DFT results

HfW<sub>3</sub>Si<sub>4</sub> in Pmm2 was studied in r²SCAN (remark: doubtful: it includes the strain energy of another functional's geometry), where its formation energy equals -0.07 eV/atom. Within DFT-LDA, TiNbCu4Al2 in Pmm2 (remark: doubtful: it includes the strain energy of another functional's geometry) is found to have a formation energy of -0.14 eV/atom. Within LAK, Mg<sub>4</sub>ZrSnO<sub>8</sub> in P2/m (+4.5% biaxial strain in the (001) plane, other dimensions held) is found to have a hole mass (harmonic mean over directions) of 2.148 m_e. R8 Si (-2% biaxial strain in the (0001) plane) was studied in GGA-PBE (remark: without LO-TO splitting), where its highest zone-center phonon equals 494 cm-1. As measured, unstrained Si (Fd-3m) has a highest zone-centre phonon of 521 cm⁻¹ (at room temperature, by Raman spectroscopy). Within BLYP, NbN in P6<sub>3</sub>mc (at 6 GPa) is found to have a density of states within about 0.2 eV of the Fermi level of 0.304 states/eV per atom and a mean Fermi velocity of 3.184 10⁵ m/s. Within PET-MAD-S 1.6 (machine-learned potential), HfNbC<sub>2</sub> in P4/mmm is found to have a bulk modulus of 251 GPa. Within GGA-PBE, PtHg<sub>2</sub> in Fm-3m is found to have a lowest optical phonon at the zone centre (negative if imaginary) of 80.91 cm⁻¹. Within GGA-PBEsol, tausonite (SrTiO<sub>3</sub>) (+3% biaxial strain in the (001) plane) is found to have a lowest optical phonon at the zone centre (negative if imaginary) of -228.2 cm⁻¹ and a mean electronic relative permittivity of 6.438. As measured, unstrained SrTiO3 (Pm-3m) has an electronic permittivity of 6.2 (from n squared).